- tetragonal GaAgS2, -0.75% uniaxial strain along [001]: PET-MAD-S 1.6 (machine-learned potential) volume 21.5 Å³/atom [lab value: unstrained GaAgS2 (I-42d): volume 21.15 Å³/atom (diffraction)]
- IrCuK2H6 (P-3m1): LDA+SOC volume 12.8 Å³/atom